Relaxed structures from a DFT study of Ag on C's site in Si2CN4 (Aea2)

They can include metastable forms and reference structures, such as a clean host or a free molecule. Learned potentials proposed many of the starting structures, and made any amorphous part.

A periodic cell (1 Ag, 11 C, 48 N and 24 Si atoms, charge +2, net moment 1 μB), relaxed in HSE06 with forces of up to 0.18 eV/Å left:
84
Lattice="10.9346 0 0 5.4673 -6.963 -7.2743 5.4673 6.963 -7.2743" pbc="T T T"
C 16.382 0.023 -14.289
N 12.899 1.287 -12.788
C 13.353 0.12 -12.39
N 19.391 -1.179 -12.034
N 13.761 -0.915 -12.046
C 19.176 -0.007 -11.926
N 18.978 1.17 -11.78
Si 13.115 -4.165 -9.677
Si 7.71 -4.088 -9.714
Si 10.404 -2.819 -9.707
Si 11.369 2.823 -9.694
Si 16.905 2.766 -9.68
Si 14.109 4.078 -9.653
Si 8.675 4.191 -9.701
Si 15.876 -2.864 -9.634
N 10.881 -1.201 -9.58
C 10.901 -0.002 -9.578
N 10.938 1.2 -9.557
C 16.448 -0.064 -9.374
N 16.603 1.126 -9.386
N 16.295 -1.256 -9.31
N 17.103 -3.907 -8.906
N 11.602 -3.798 -8.926
N 14.363 -3.259 -8.916
N 8.88 -3.087 -8.927
N 12.884 3.105 -8.925
N 7.459 3.237 -8.927
N 15.623 3.675 -8.932
N 10.178 3.822 -8.932
Ag 6.716 6.287 -7.728
Si 8.835 -2.577 -7.293
Si 12.974 2.672 -7.258
Si 7.693 2.92 -7.265
Si 15.67 3.94 -7.268
Si 10.388 4.199 -7.262
Si 11.42 -4.147 -7.248
Si 6.145 -4 -7.199
Si 14.171 -2.921 -7.247
N 8.781 -0.904 -7.194
C 8.385 0.21 -7.06
N 10.923 -5.742 -6.966
N 13.866 -1.287 -6.97
C 13.571 -0.127 -7.022
N 13.277 1.036 -7.028
N 10.885 5.785 -7.003
N 8.013 1.337 -6.876
N 6.624 -5.688 -6.625
N 12.948 -3.87 -6.503
N 15.672 -3.342 -6.49
N 7.485 -3.233 -6.468
N 10.259 -3.116 -6.49
N 11.494 3.122 -6.501
N 6.163 3.259 -6.465
N 14.217 3.602 -6.508
N 8.837 3.962 -6.505
N 5.826 4.855 -6.399
Si 7.587 -3.862 -4.903
Si 4.86 -2.799 -4.853
Si 14.158 4.121 -4.861
Si 13.11 -4.188 -4.821
Si 10.408 -2.811 -4.803
Si 5.978 2.823 -4.776
Si 11.385 2.834 -4.809
Si 8.697 4.22 -4.822
N 5.213 -1.162 -4.706
C 5.484 0.005 -4.704
N 5.766 1.169 -4.674
N 10.679 -1.173 -4.467
C 10.855 0.018 -4.505
N 11.027 1.208 -4.473
N 11.598 -3.813 -4.07
N 6.122 -3.683 -4.069
N 3.366 -3.156 -4.089
N 12.881 3.28 -4.074
N 4.681 3.654 -4.053
N 10.187 3.868 -4.064
N 8.898 -3.288 -4.042
N 7.462 3.331 -4.047
N 2.857 1.281 -2.42
C 2.842 0.091 -2.32
N 7.983 1.137 -2.295
C 8.147 -0.05 -2.237
N 8.317 -1.24 -2.143
N 2.808 -1.117 -2.147

A periodic cell (1 Ag, 11 C, 48 N and 24 Si atoms, charge +1, net moment 2 μB), relaxed in HSE06 with forces of up to 0.11 eV/Å left:
84
Lattice="10.9346 0 0 5.4673 -6.963 -7.2743 5.4673 6.963 -7.2743" pbc="T T T"
C 16.375 0.015 -14.321
Ag 10.87 -0.397 -13.017
N 19.606 -1.103 -12.007
C 13.712 0.038 -11.897
C 19.156 0.022 -11.925
N 13.491 1.219 -11.928
N 13.911 -1.141 -11.82
N 18.779 1.149 -11.82
Si 7.677 -4.106 -9.715
Si 13.141 -4.142 -9.688
Si 10.41 -2.818 -9.699
Si 15.854 -2.812 -9.708
Si 11.398 2.826 -9.725
Si 16.915 2.8 -9.736
Si 8.682 4.177 -9.72
Si 14.133 4.151 -9.724
N 10.841 -1.191 -9.532
C 10.914 0.007 -9.514
C 16.406 -0.009 -9.476
N 10.987 1.204 -9.473
N 16.578 1.176 -9.459
N 16.241 -1.195 -9.436
N 17.084 -3.775 -8.961
N 8.887 -3.134 -8.955
N 7.478 3.195 -8.97
N 12.912 3.186 -8.98
N 15.634 3.699 -9.006
N 10.198 3.811 -8.968
N 11.619 -3.788 -8.947
N 14.355 -3.184 -8.938
Si 15.778 3.996 -7.363
Si 11.44 -4.147 -7.273
Si 6.005 -3.994 -7.277
Si 8.755 -2.761 -7.285
Si 14.15 -2.8 -7.277
Si 13.065 2.799 -7.311
Si 7.71 2.85 -7.31
Si 10.387 4.174 -7.292
C 8.206 0.045 -7.056
C 13.584 -0.007 -7.071
N 13.471 1.186 -7.068
N 11.009 -5.754 -7.009
N 13.694 -1.199 -7.024
N 8.423 -1.13 -7.032
N 7.981 1.222 -7.026
N 10.808 5.784 -7.028
N 5.563 -5.624 -6.772
N 6.137 4.827 -6.72
N 14.305 3.757 -6.559
N 12.973 -3.827 -6.535
N 7.513 -3.698 -6.53
N 10.253 -3.139 -6.528
N 15.687 -3.078 -6.534
N 6.193 3.22 -6.476
N 11.582 3.179 -6.54
N 8.888 3.81 -6.522
Si 7.647 -4.11 -4.864
Si 13.083 -4.149 -4.855
Si 10.372 -2.765 -4.852
Si 11.461 2.846 -4.856
Si 14.223 4.154 -4.877
Si 4.89 -2.799 -4.842
Si 6.015 2.799 -4.782
Si 8.731 4.181 -4.849
N 5.691 1.164 -4.683
N 10.72 -1.141 -4.573
C 5.462 -0.01 -4.613
C 10.951 0.035 -4.595
N 11.191 1.209 -4.563
N 5.236 -1.18 -4.508
N 6.116 -3.78 -4.128
N 11.581 -3.75 -4.117
N 3.388 -3.216 -4.109
N 8.842 -3.126 -4.123
N 7.514 3.221 -4.079
N 12.958 3.296 -4.104
N 4.761 3.724 -4.085
N 10.231 3.782 -4.102
C 2.717 0.037 -2.254
N 2.83 -1.156 -2.244
C 8.212 -0.002 -2.17
N 2.61 1.233 -2.229
N 8.032 1.181 -2.211
N 8.401 -1.185 -2.07

A periodic cell (1 Ag, 11 C, 48 N and 24 Si atoms, net moment 1 μB), relaxed in HSE06 with forces of up to 0.12 eV/Å left:
84
Lattice="10.9346 0 0 5.4673 -6.963 -7.2743 5.4673 6.963 -7.2743" pbc="T T T"
C 16.407 0.012 -14.346
N 13.866 -1.15 -11.86
N 19.319 -1.196 -11.904
C 13.695 0.038 -11.868
C 19.125 -0.013 -11.906
N 18.911 1.163 -11.866
N 13.545 1.227 -11.809
Si 7.678 -4.163 -9.685
Si 13.101 -4.129 -9.722
Si 15.873 -2.874 -9.684
Si 10.395 -2.784 -9.706
Si 16.963 2.742 -9.719
Si 11.47 2.854 -9.704
Si 8.716 4.129 -9.695
Si 14.245 4.143 -9.688
N 10.71 -1.143 -9.463
C 16.42 -0.073 -9.466
C 10.945 0.033 -9.483
N 16.677 1.095 -9.502
N 16.165 -1.241 -9.378
N 11.183 1.208 -9.447
N 15.707 3.631 -8.954
N 17.1 -3.818 -8.935
N 11.624 -3.732 -8.943
N 14.368 -3.289 -8.936
N 8.895 -3.181 -8.95
N 7.518 3.144 -8.942
N 12.963 3.28 -8.94
N 10.232 3.779 -8.943
Si 11.466 -4.128 -7.274
Si 8.734 -2.828 -7.272
Si 14.184 -2.802 -7.287
Si 7.716 2.775 -7.268
Si 13.144 2.844 -7.282
Si 15.942 3.978 -7.282
Si 10.402 4.156 -7.274
N 5.838 5.505 -7.266
Si 5.968 -4.119 -7.225
N 13.695 -1.184 -7.163
N 11.106 -5.764 -7.061
C 8.285 -0.013 -7.052
C 13.617 0.012 -7.142
N 13.527 1.209 -7.087
N 8.349 -1.208 -7.003
N 8.234 1.184 -7.047
N 10.787 5.786 -7.042
N 5.328 -5.557 -6.59
N 7.522 -3.782 -6.522
N 12.985 -3.784 -6.524
N 10.25 -3.177 -6.516
N 15.716 -3.022 -6.531
N 6.172 2.967 -6.512
N 11.635 3.199 -6.52
N 8.89 3.801 -6.518
N 14.396 3.771 -6.526
Si 13.136 -4.164 -4.856
Si 14.214 4.136 -4.853
Si 7.664 -4.126 -4.846
Si 4.917 -2.793 -4.836
Si 10.413 -2.809 -4.845
Si 6.006 2.784 -4.82
Si 11.478 2.825 -4.848
Si 8.742 4.181 -4.849
N 10.824 -1.187 -4.606
C 10.966 0.004 -4.627
N 11.105 1.194 -4.591
N 5.226 -1.167 -4.486
C 5.429 0.011 -4.498
N 5.63 1.191 -4.435
N 11.621 -3.797 -4.105
N 6.166 -3.723 -4.091
N 3.416 -3.213 -4.093
N 8.88 -3.116 -4.098
N 7.516 3.216 -4.106
N 12.994 3.174 -4.093
N 4.796 3.796 -4.108
N 10.252 3.78 -4.097
N 7.808 1.12 -2.349
N 2.871 -1.205 -2.203
C 2.726 -0.017 -2.193
C 8.204 0.004 -2.236
N 2.585 1.174 -2.147
N 8.668 -1.114 -2.026
Ag 9.992 0.043 -0.518

A periodic cell (1 Ag, 11 C, 48 N and 24 Si atoms, charge -1, net moment 2 μB), relaxed in HSE06 with forces of up to 0.20 eV/Å left:
84
Lattice="10.9346 0 0 5.4673 -6.963 -7.2743 5.4673 6.963 -7.2743" pbc="T T T"
C 16.386 -0.051 -14.343
Ag 11.554 0.152 -14.087
N 19.264 -1.296 -11.998
C 19.128 -0.107 -11.955
N 18.992 1.083 -11.865
N 13.879 -1.129 -11.805
C 13.716 0.07 -11.693
N 13.563 1.247 -11.536
Si 10.445 -2.836 -9.777
Si 11.366 2.811 -9.751
Si 13.111 -4.261 -9.734
Si 7.701 -4.099 -9.659
Si 15.826 -2.89 -9.682
N 10.974 -1.225 -9.724
C 10.947 -0.025 -9.657
Si 16.914 2.686 -9.714
Si 14.124 3.987 -9.748
Si 8.655 4.156 -9.708
N 10.924 1.173 -9.565
N 16.025 -1.238 -9.368
C 16.419 -0.107 -9.43
N 16.831 1.018 -9.434
N 11.608 -3.844 -8.971
N 8.925 -3.063 -8.979
N 12.859 3.109 -8.953
N 15.584 3.474 -8.98
N 17.121 -3.734 -8.904
N 14.344 -3.356 -8.948
N 7.435 3.22 -8.942
N 10.157 3.761 -8.942
N 9.181 -0.811 -7.378
Si 11.427 -4.207 -7.293
Si 14.13 -2.937 -7.299
Si 8.906 -2.492 -7.331
Si 13 2.672 -7.301
Si 7.641 2.882 -7.269
Si 15.751 3.902 -7.324
Si 10.359 4.121 -7.269
Si 6.199 -3.692 -7.18
C 8.626 0.237 -7.189
N 16.127 5.511 -7.169
N 13.568 -1.355 -7.136
C 13.431 -0.167 -7.146
N 13.27 1.019 -7.113
N 10.957 -5.816 -7.049
N 8.108 1.291 -6.959
N 10.889 5.712 -7.04
N 12.966 -3.956 -6.541
N 10.277 -3.187 -6.537
N 15.646 -3.111 -6.525
N 7.525 -2.877 -6.457
N 6.104 3.063 -6.533
N 11.516 3.076 -6.512
N 14.271 3.517 -6.526
N 8.822 3.897 -6.518
N 6.711 -5.073 -6.332
Si 7.538 -4.159 -5.022
Si 13.097 -4.264 -4.854
Si 6.002 2.758 -4.858
Si 14.153 4.018 -4.893
Si 10.364 -2.907 -4.837
Si 4.825 -2.799 -4.833
Si 11.405 2.738 -4.822
Si 8.703 4.212 -4.822
N 4.999 -1.14 -4.569
C 10.926 -0.091 -4.556
C 5.386 -0.009 -4.575
N 10.822 -1.285 -4.534
N 5.758 1.127 -4.524
N 11.037 1.109 -4.523
N 11.571 -3.928 -4.116
N 6.103 -3.663 -4.093
N 3.327 -3.239 -4.097
N 8.838 -3.237 -4.146
N 12.924 3.122 -4.076
N 7.492 3.195 -4.106
N 4.733 3.67 -4.141
N 10.212 3.743 -4.086
N 7.952 1.046 -2.279
N 2.861 -1.155 -2.216
C 8.185 -0.135 -2.232
C 2.759 0.041 -2.203
N 8.418 -1.309 -2.141
N 2.668 1.239 -2.142

A periodic cell (1 Ag, 11 C, 48 N and 24 Si atoms, charge -2, net moment 1 μB), relaxed in HSE06 with forces of up to 0.19 eV/Å left:
84
Lattice="10.9346 0 0 5.4673 -6.963 -7.2743 5.4673 6.963 -7.2743" pbc="T T T"
C 16.412 0.001 -14.356
Ag 10.789 -0.052 -13.561
C 13.811 0.06 -11.873
N 13.766 1.258 -11.868
N 13.897 -1.139 -11.803
C 19.038 -0.053 -11.69
N 18.95 1.159 -11.717
N 19.122 -1.24 -11.584
Si 7.751 -4.041 -9.763
Si 10.479 -2.818 -9.785
Si 11.412 2.832 -9.762
Si 13.175 -4.19 -9.737
Si 15.902 -2.82 -9.696
C 10.938 0.008 -9.656
N 10.913 1.21 -9.662
Si 16.907 2.843 -9.691
Si 14.134 4.063 -9.739
Si 8.709 4.205 -9.727
N 10.964 -1.191 -9.617
N 16.177 -1.169 -9.395
C 16.403 0.01 -9.427
N 16.624 1.189 -9.398
N 11.678 -3.788 -8.965
N 14.401 -3.259 -8.958
N 8.98 -3.091 -8.982
N 12.922 3.079 -8.973
N 7.484 3.268 -8.964
N 10.216 3.811 -8.967
N 17.162 -3.738 -8.947
N 15.651 3.754 -8.944
N 12.795 0.837 -7.381
Si 11.499 -4.161 -7.292
Si 14.199 -2.918 -7.286
Si 8.934 -2.595 -7.344
N 8.916 -0.909 -7.271
Si 12.991 2.532 -7.326
Si 7.672 2.936 -7.29
Si 10.414 4.153 -7.288
Si 6.178 -3.896 -7.234
C 13.271 -0.244 -7.205
C 8.511 0.211 -7.165
Si 15.624 3.877 -7.204
N 11.009 -5.765 -7.062
N 10.869 5.769 -7.056
N 13.705 -1.342 -6.995
N 8.141 1.338 -7.021
N 6.167 3.172 -6.553
N 13.032 -3.942 -6.527
N 7.626 -3.285 -6.544
N 10.358 -3.127 -6.532
N 15.727 -3.117 -6.548
N 14.347 2.963 -6.461
N 11.568 3.136 -6.535
N 8.879 3.918 -6.535
N 15.154 5.243 -6.374
N 6.323 -5.287 -6.247
Si 14.341 4.257 -5.115
Si 7.566 -4.194 -5.033
Si 4.899 -2.775 -4.862
Si 6.043 2.822 -4.877
Si 13.132 -4.214 -4.82
Si 10.376 -2.823 -4.828
Si 11.527 2.837 -4.833
Si 8.768 4.202 -4.838
N 5.138 -1.128 -4.602
C 5.484 0.02 -4.628
C 10.934 0.009 -4.574
N 5.835 1.161 -4.597
N 10.747 -1.179 -4.546
N 11.118 1.196 -4.549
N 11.611 -3.794 -4.098
N 6.155 -3.665 -4.109
N 3.394 -3.175 -4.116
N 8.854 -3.207 -4.138
N 7.561 3.206 -4.122
N 13.026 3.234 -4.143
N 4.799 3.699 -4.121
N 10.281 3.805 -4.101
C 8.147 -0.068 -2.251
N 8.23 -1.261 -2.231
N 2.906 -1.114 -2.223
C 2.784 0.085 -2.224
N 8.051 1.134 -2.232
N 2.665 1.276 -2.169

A periodic cell (1 Ag, 11 C, 48 N and 24 Si atoms, charge -3), relaxed in HSE06 with forces of up to 0.19 eV/Å left:
84
Lattice="10.9346 0 0 5.4673 -6.963 -7.2743 5.4673 6.963 -7.2743" pbc="T T T"
C 16.387 -0.005 -14.344
Ag 10.918 -0.003 -13.536
N 13.914 -1.16 -11.771
N 18.882 1.164 -11.768
C 13.708 0.028 -11.659
C 19.066 -0.029 -11.663
N 19.226 -1.2 -11.489
N 13.53 1.197 -11.481
Si 7.737 -4.015 -9.768
Si 10.458 -2.815 -9.764
Si 11.377 2.813 -9.764
Si 14.099 4.011 -9.768
Si 13.149 -4.216 -9.73
Si 15.894 -2.851 -9.682
Si 16.876 2.844 -9.681
Si 8.686 4.214 -9.727
N 11.004 -1.202 -9.609
C 10.919 -0.002 -9.63
N 10.834 1.198 -9.611
N 16.158 -1.183 -9.405
C 16.386 -0.003 -9.43
N 16.615 1.177 -9.399
N 11.649 -3.811 -8.962
N 14.381 -3.286 -8.959
N 8.951 -3.071 -8.963
N 12.883 3.07 -8.964
N 7.453 3.284 -8.958
N 10.185 3.805 -8.961
N 17.155 -3.763 -8.938
N 15.616 3.758 -8.938
N 12.815 0.838 -7.355
Si 11.445 -4.156 -7.286
Si 14.189 -2.949 -7.284
Si 8.867 -2.544 -7.317
N 9.027 -0.843 -7.339
Si 12.97 2.538 -7.319
Si 7.646 2.945 -7.283
Si 10.392 4.147 -7.285
Si 6.233 -3.927 -7.194
C 13.293 -0.248 -7.2
C 8.544 0.242 -7.196
Si 15.601 3.922 -7.195
N 10.886 5.759 -7.051
N 10.953 -5.768 -7.045
N 13.735 -1.345 -7.011
N 8.097 1.34 -7.019
N 15.695 -3.193 -6.553
N 6.14 3.188 -6.551
N 12.978 -3.928 -6.527
N 10.301 -3.13 -6.53
N 7.521 -3.027 -6.466
N 14.314 3.021 -6.465
N 11.535 3.119 -6.528
N 8.858 3.922 -6.525
N 6.649 -5.301 -6.345
N 15.187 5.296 -6.347
Si 7.478 -4.303 -5.101
Si 14.356 4.302 -5.102
Si 4.885 -2.811 -4.883
Si 6.016 2.811 -4.88
Si 13.095 -4.194 -4.822
Si 10.32 -2.846 -4.827
Si 11.518 2.834 -4.825
Si 8.746 4.193 -4.821
C 5.451 0.001 -4.663
N 5.108 -1.146 -4.647
C 10.92 -0.007 -4.569
N 5.793 1.147 -4.628
N 10.673 -1.184 -4.543
N 11.168 1.171 -4.542
N 11.581 -3.78 -4.087
N 6.115 -3.689 -4.101
N 8.831 -3.305 -4.148
N 3.364 -3.171 -4.116
N 7.535 3.178 -4.117
N 13.006 3.298 -4.149
N 4.785 3.691 -4.102
N 10.256 3.767 -4.087
N 8.194 -1.295 -2.293
C 8.11 -0.103 -2.275
C 2.794 0.1 -2.269
N 2.71 1.292 -2.295
N 2.894 -1.103 -2.209
N 8.012 1.1 -2.222

A periodic cell (1 Ag, 11 C, 48 N and 24 Si atoms, charge -2, net moment 1 μB), relaxed in HSE06:
84
Lattice="10.9346 0 0 5.4673 -6.963 -7.2743 5.4673 6.963 -7.2743" pbc="T T T"
C 16.395 0.003 -14.344
Ag 10.761 -0.06 -13.56
N 13.883 -1.146 -11.802
C 13.778 0.052 -11.84
N 18.898 1.148 -11.764
N 13.711 1.248 -11.8
C 19.053 -0.051 -11.661
N 19.2 -1.225 -11.496
Si 7.739 -4.029 -9.759
Si 10.468 -2.813 -9.77
Si 11.388 2.824 -9.758
Si 13.161 -4.194 -9.725
Si 15.888 -2.822 -9.694
N 10.861 1.207 -9.668
Si 16.886 2.848 -9.681
Si 14.107 4.059 -9.735
Si 8.692 4.21 -9.723
N 10.977 -1.193 -9.586
C 10.919 0.006 -9.643
N 16.177 -1.171 -9.403
C 16.394 0.01 -9.425
N 16.61 1.19 -9.388
N 11.662 -3.795 -8.958
N 14.386 -3.253 -8.952
N 8.964 -3.082 -8.973
N 12.899 3.069 -8.97
N 7.462 3.282 -8.959
N 10.198 3.809 -8.962
N 17.145 -3.747 -8.944
N 15.623 3.756 -8.937
N 12.758 0.825 -7.386
Si 11.477 -4.158 -7.284
Si 14.185 -2.914 -7.279
Si 8.912 -2.597 -7.331
Si 12.97 2.522 -7.321
Si 7.649 2.943 -7.287
Si 10.397 4.156 -7.284
Si 6.165 -3.913 -7.229
N 8.881 -0.912 -7.238
C 13.265 -0.242 -7.198
C 8.476 0.21 -7.154
Si 15.59 3.863 -7.196
N 10.975 -5.761 -7.052
N 13.737 -1.321 -6.974
N 8.106 1.339 -7.031
N 10.869 5.769 -7.042
N 13.008 -3.927 -6.521
N 7.609 -3.301 -6.535
N 10.34 -3.12 -6.523
N 15.712 -3.134 -6.542
N 14.326 2.945 -6.452
N 11.546 3.134 -6.531
N 6.147 3.189 -6.545
N 8.861 3.918 -6.532
N 15.114 5.231 -6.368
N 6.31 -5.305 -6.248
Si 14.326 4.254 -5.087
Si 7.544 -4.205 -5.022
Si 4.881 -2.783 -4.858
Si 6.026 2.818 -4.873
Si 13.104 -4.211 -4.816
Si 10.351 -2.818 -4.819
Si 11.511 2.842 -4.83
Si 8.749 4.193 -4.834
N 5.123 -1.135 -4.603
C 5.469 0.013 -4.635
C 10.927 0.011 -4.561
N 5.821 1.154 -4.613
N 10.716 -1.172 -4.53
N 11.14 1.194 -4.537
N 11.587 -3.783 -4.087
N 6.135 -3.671 -4.105
N 3.375 -3.183 -4.111
N 8.832 -3.215 -4.132
N 7.543 3.198 -4.113
N 13.003 3.269 -4.137
N 4.788 3.694 -4.105
N 10.259 3.795 -4.096
N 8.191 -1.266 -2.23
N 2.89 -1.106 -2.221
C 8.126 -0.071 -2.24
C 2.778 0.093 -2.237
N 8.049 1.132 -2.213
N 2.673 1.286 -2.202

A periodic cell (1 Ag, 11 C, 48 N and 24 Si atoms, net moment 3 μB), relaxed in HSE06 with forces of up to 0.12 eV/Å left:
84
Lattice="10.9346 0 0 5.4673 -6.963 -7.2743 5.4673 6.963 -7.2743" pbc="T T T"
C 16.405 0.013 -14.345
N 19.308 -1.201 -11.897
N 13.863 -1.146 -11.857
C 13.697 0.042 -11.865
C 19.129 -0.016 -11.91
N 18.934 1.165 -11.882
N 13.559 1.233 -11.803
Si 7.677 -4.162 -9.684
Si 13.093 -4.128 -9.724
Si 15.873 -2.874 -9.684
Si 10.388 -2.78 -9.708
Si 16.959 2.744 -9.717
Si 11.469 2.856 -9.703
Si 8.714 4.13 -9.696
Si 14.242 4.145 -9.688
N 10.702 -1.138 -9.467
C 16.415 -0.071 -9.46
C 10.941 0.037 -9.483
N 16.669 1.097 -9.498
N 16.163 -1.24 -9.37
N 11.183 1.21 -9.441
N 17.098 -3.818 -8.933
N 11.619 -3.722 -8.944
N 14.367 -3.298 -8.938
N 8.89 -3.176 -8.949
N 7.514 3.149 -8.941
N 12.963 3.279 -8.939
N 15.705 3.638 -8.95
N 10.23 3.782 -8.942
Si 11.46 -4.125 -7.277
Si 8.737 -2.815 -7.272
Si 14.18 -2.811 -7.289
Si 7.714 2.784 -7.267
Si 13.142 2.838 -7.282
Si 15.935 3.986 -7.276
Si 10.403 4.157 -7.273
Si 5.983 -4.128 -7.223
N 13.707 -1.19 -7.155
N 5.816 5.516 -7.239
N 11.097 -5.761 -7.062
C 8.291 0 -7.051
C 13.622 0.006 -7.138
N 13.527 1.202 -7.087
N 8.35 -1.195 -7
N 8.247 1.197 -7.047
N 10.794 5.786 -7.039
N 5.516 -5.637 -6.589
N 7.526 -3.763 -6.519
N 12.98 -3.79 -6.526
N 10.25 -3.17 -6.517
N 15.705 -3.067 -6.535
N 6.167 2.966 -6.517
N 11.633 3.196 -6.518
N 8.888 3.812 -6.519
N 14.389 3.765 -6.522
Si 13.134 -4.163 -4.855
Si 7.665 -4.122 -4.847
Si 4.915 -2.802 -4.843
Si 10.412 -2.81 -4.843
Si 6.003 2.783 -4.825
Si 11.473 2.823 -4.844
Si 14.211 4.132 -4.85
Si 8.738 4.186 -4.849
N 10.832 -1.19 -4.598
C 10.966 0.001 -4.62
N 11.098 1.192 -4.583
N 5.228 -1.171 -4.524
C 5.427 0.008 -4.517
N 5.623 1.189 -4.439
N 11.618 -3.803 -4.106
N 6.165 -3.724 -4.09
N 3.415 -3.213 -4.094
N 8.88 -3.115 -4.097
N 7.511 3.22 -4.107
N 12.99 3.171 -4.092
N 4.795 3.794 -4.108
N 10.247 3.782 -4.096
N 7.787 1.121 -2.347
N 2.868 -1.204 -2.2
C 2.727 -0.015 -2.19
C 8.187 0.003 -2.241
N 2.594 1.177 -2.146
N 8.648 -1.114 -2.04
Ag 9.968 0.071 -0.541

The host's own cell (Si2CN4), relaxed in DD-RSH-CAM with the lattice held:
{"group": "Aea2", "cell": {"a": 5.467, "b": 13.926, "c": 4.85}, "sites": [["C", "4a", 0, 0, 0.0436], ["N", "8b", 0.0358, 0.0844, 0.0477], ["N", "8b", 0.1283, 0.2302, 0.66], ["Si", "8b", 0.0971, 0.2023, 0.0035]]}

A periodic cell (1 Ag, 11 C, 48 N and 24 Si atoms, charge +3, net moment 2 μB), relaxed in DD-RSH-CAM with forces of up to 0.10 eV/Å left:
84
Lattice="10.9346 0 0 5.4673 -6.963 -7.2743 5.4673 6.963 -7.2743" pbc="T T T"
C 16.378 0.037 -14.31
N 12.875 1.277 -12.762
C 13.325 0.101 -12.394
N 19.388 -1.182 -12.074
N 13.721 -0.942 -12.1
C 19.158 -0.015 -11.969
N 18.946 1.15 -11.842
Si 13.132 -4.161 -9.655
Si 7.709 -4.089 -9.677
Si 10.421 -2.785 -9.692
Si 16.932 2.744 -9.697
Si 11.384 2.85 -9.688
Si 14.12 4.104 -9.658
Si 8.68 4.183 -9.691
Si 15.876 -2.858 -9.624
N 10.841 -1.162 -9.559
C 10.915 0.027 -9.573
N 11.004 1.217 -9.575
N 16.271 -1.24 -9.356
C 16.452 -0.063 -9.404
N 16.632 1.118 -9.402
N 17.112 -3.873 -8.878
N 11.622 -3.764 -8.922
N 14.375 -3.259 -8.899
N 8.907 -3.107 -8.92
N 7.458 3.242 -8.905
N 12.887 3.167 -8.906
N 15.637 3.646 -8.93
N 10.173 3.812 -8.912
Ag 6.543 6.396 -7.848
Si 8.844 -2.608 -7.283
Si 12.958 2.679 -7.258
Si 7.751 2.869 -7.274
Si 15.64 3.761 -7.28
Si 10.39 4.211 -7.251
Si 11.441 -4.132 -7.246
Si 6.136 -3.975 -7.176
Si 14.18 -2.887 -7.241
N 8.739 -0.935 -7.183
C 13.561 -0.106 -7.061
C 8.346 0.167 -7.065
N 13.256 1.048 -7.078
N 10.988 -5.739 -7.005
N 13.871 -1.252 -7.008
N 10.808 5.811 -7.013
N 7.958 1.288 -6.897
N 6.559 -5.679 -6.559
N 12.958 -3.826 -6.494
N 7.502 -3.267 -6.462
N 15.678 -3.295 -6.472
N 10.266 -3.13 -6.48
N 11.515 3.164 -6.478
N 6.181 3.276 -6.451
N 14.232 3.555 -6.464
N 8.847 3.913 -6.488
N 5.911 4.73 -6.507
Si 7.599 -3.868 -4.89
Si 13.121 -4.187 -4.827
Si 4.862 -2.79 -4.831
Si 10.421 -2.803 -4.802
Si 11.398 2.83 -4.797
Si 14.141 4.123 -4.828
Si 8.712 4.189 -4.815
N 5.168 -1.137 -4.675
C 5.439 0.015 -4.697
N 5.709 1.18 -4.7
Si 5.984 2.801 -4.715
N 10.689 -1.163 -4.496
C 10.877 0.017 -4.535
N 11.062 1.198 -4.506
N 11.619 -3.793 -4.064
N 6.141 -3.643 -4.055
N 3.385 -3.19 -4.066
N 4.72 3.732 -4.071
N 8.913 -3.286 -4.034
N 7.475 3.309 -4.038
N 12.891 3.268 -4.039
N 10.19 3.841 -4.047
C 2.818 0.071 -2.305
N 7.974 1.138 -2.279
N 2.786 1.254 -2.344
N 2.783 -1.133 -2.155
C 8.182 -0.033 -2.229
N 8.407 -1.209 -2.143

A periodic cell (1 Ag, 11 C, 48 N and 24 Si atoms, charge +2, net moment 1 μB), relaxed in DD-RSH-CAM with forces of up to 0.11 eV/Å left:
84
Lattice="10.9346 0 0 5.4673 -6.963 -7.2743 5.4673 6.963 -7.2743" pbc="T T T"
C 16.377 0.025 -14.316
N 12.894 1.294 -12.775
C 13.339 0.117 -12.402
N 13.735 -0.923 -12.097
N 19.398 -1.186 -12.045
C 19.162 -0.022 -11.954
N 18.936 1.145 -11.834
Si 13.123 -4.16 -9.664
Si 7.702 -4.086 -9.69
Si 10.409 -2.819 -9.697
Si 11.381 2.829 -9.691
Si 16.91 2.774 -9.679
Si 8.682 4.177 -9.693
Si 15.865 -2.847 -9.629
N 10.837 -1.189 -9.59
C 10.915 0 -9.596
N 11.009 1.191 -9.591
Si 14.12 4.096 -9.646
N 16.246 -1.226 -9.359
C 16.436 -0.048 -9.412
N 16.625 1.13 -9.421
N 17.107 -3.853 -8.886
N 11.621 -3.771 -8.909
N 14.367 -3.26 -8.899
N 8.898 -3.116 -8.911
N 12.881 3.149 -8.913
N 7.452 3.254 -8.914
N 15.619 3.657 -8.918
N 10.171 3.788 -8.914
Ag 6.685 6.263 -7.74
Si 8.842 -2.597 -7.283
Si 12.977 2.688 -7.256
Si 7.696 2.896 -7.265
Si 15.682 3.893 -7.254
Si 10.38 4.192 -7.253
Si 11.437 -4.14 -7.239
Si 6.14 -3.972 -7.184
Si 14.176 -2.893 -7.239
N 8.779 -0.926 -7.199
C 13.558 -0.108 -7.057
C 8.387 0.183 -7.091
N 13.252 1.044 -7.072
N 10.991 -5.751 -7
N 13.862 -1.257 -7.006
N 10.805 5.799 -7.031
N 8.013 1.305 -6.939
N 6.596 -5.666 -6.59
N 12.954 -3.832 -6.487
N 15.676 -3.301 -6.473
N 7.493 -3.241 -6.458
N 10.259 -3.14 -6.475
N 11.514 3.157 -6.485
N 14.233 3.575 -6.487
N 8.842 3.914 -6.491
N 6.176 3.225 -6.448
N 5.838 4.804 -6.405
Si 7.595 -3.864 -4.893
Si 13.113 -4.194 -4.817
Si 4.863 -2.787 -4.831
Si 10.413 -2.802 -4.799
Si 5.977 2.813 -4.757
Si 11.392 2.841 -4.802
Si 14.161 4.113 -4.847
Si 8.693 4.198 -4.822
N 5.169 -1.143 -4.672
C 5.464 0.009 -4.671
N 5.765 1.161 -4.642
N 10.681 -1.157 -4.509
C 10.869 0.025 -4.539
N 11.053 1.205 -4.507
N 11.611 -3.786 -4.06
N 6.136 -3.656 -4.058
N 3.383 -3.197 -4.071
N 12.881 3.283 -4.05
N 10.178 3.849 -4.053
N 8.906 -3.28 -4.032
N 7.462 3.323 -4.035
N 4.683 3.652 -4.039
N 2.766 1.26 -2.364
C 2.823 0.075 -2.313
N 7.978 1.141 -2.278
N 8.367 -1.215 -2.153
N 2.847 -1.126 -2.177
C 8.168 -0.036 -2.233
